Simulation summary

* Nb2SnC MAX phase in P63/mmc: r²SCAN0 incompressibility 191 GPa [lab value: bulk modulus 180 GPa (211 MAX phase, hexagonal, powder, 300 K, high-pressure synchrotron XRD in DAC)]
* GdNi in Cmcm: PBE+D3 (remark: in its own antiferromagnetic order) magnetic moment per atom 0.00 μ_B/atom [lab value: net moment 3.6 μB/atom]
* NdVO4 in I41/amd: r²SCAN, harmonic highest phonon frequency as q → 0 including the nonanalytic term 955 cm⁻¹
* CuLaOSe in P4/nmm, no. 129: r²SCANh calculated minimum vertical gap between the valence and conduction bands 2.61 eV [lab value: band gap 2.8 eV (direct)]
* orthorhombic OsB2 in Pmmn: SCAN incompressibility 331 GPa [lab value: bulk modulus 343 GPa (equation of state)]
* orthorhombic BCr: revPBE+D3 formation energy from the elements -0.61 eV per atom [lab value: formation enthalpy -75.3 kJ/mol (298.15 K)]
* Heusler GaMnRu$_2$: r²SCAN+D4 volume per atom 13.1 Å^3/atom
* chalcopyrite CuGaSe$_2$: r²SCAN0 lattice parameter a 5.613 Å, lattice constant c 11.030 Å [lab value: a = 5.618, c = 11.01 Å (chalcopyrite, 298 K)]
* AlB2-type B$_2$U: vdW-DF2 formation energy from the elements -0.52 eV per atom [lab value: formation enthalpy -39.3 kcal/mol (298 K)]
* Cu$_2$Sc in I4/mmm, no. 139: LAK formation energy from the elements -0.22 eV per atom
* skutterudite IrSb$_3$: AM05 longitudinal sound speed c$_l$ 4.57 km/s, transverse elastic wave velocity 2.63 km/s, T$_D$ 297 K [lab value: longitudinal speed of sound 4675 m/s, or 4.675 km/s (skutterudite, 298 K, ultrasonic), transverse speed of sound 2717 m/s (skutterudite, 298 K, ultrasonic), Debye temperature 303 K (skutterudite)]
* K$_3$NaSe$_8$Sn$_3$ in P4/nbm, no. 125, cell and ions relaxed in r2SCAN+rVV10: HSE calculated minimum vertical gap between the valence and conduction bands 2.40 eV
* CuAlTe2 in I-42d, on the r2SCAN+rVV10 structure: PBE0 calculated electronic band gap 2.90 eV [lab value: band gap 2.06 eV]
* MnSn$_2$ in I4/mcm, no. 140: GGA-PBEsol magnetic moment per atom 0.68 μ_B/atom
* aragonite CCaO$_3$: r²SCAN+D4 total (electronic + ionic) dielectric constant 8.9 [lab value: static permittivity 8.67 (aragonite, at 1 MHz)]
* LiNiPO4 in Pnma: BEEF-vdW (remark: without LO-TO splitting) ω$_{max}$(Γ) 1073 cm⁻¹
* filled skutterudite Fe4CeP12 in #204: vdW-DF-cx volume per atom 13.6 Å^3/atom
* CsLu$_7$Se$_{11}$ in Cmce, no. 64: rVV10 calculated electronic band gap 1.43 eV
* LiO$_8$W$_2$Yb in P2/c, no. 13: BLYP spin moment at the Yb site 0.82 μB
* orthorhombic C$_3$Cr$_7$: BEEF-vdW, with its ensemble's spread formation energy from the elements -0.07 eV per atom [lab value: formation enthalpy -149.2 kJ/mol (298 K, adiabatic oxygen combustion calorimetry)]
* BaEu$_2$O$_5$Zn in Pnma, no. 62: BLYP volume per atom 15.5 Å^3/atom [lab value: volume 14.48 Å³/atom (diffraction)]
* Cs$_2$P$_2$Se$_6$Sn in P2$_1$/c, no. 14, cell and ions relaxed in r2SCAN+rVV10: LC-ωPBE calculated minimum vertical gap between the valence and conduction bands 7.42 eV [lab value: band gap 2.06 eV (monoclinic)]
* cubic Laves phase Ir$_2$La: r²SCAN+D3 lattice parameter a 7.667 Å [lab value: a = 7.686 Å (C15 Cu2Mg type)]
* Ce7Ni3 in P63mc: vdW-DF-cx (remark: it relaxed far from the starting structure) lattice parameter a 9.339 Å, lattice constant c 5.882 Å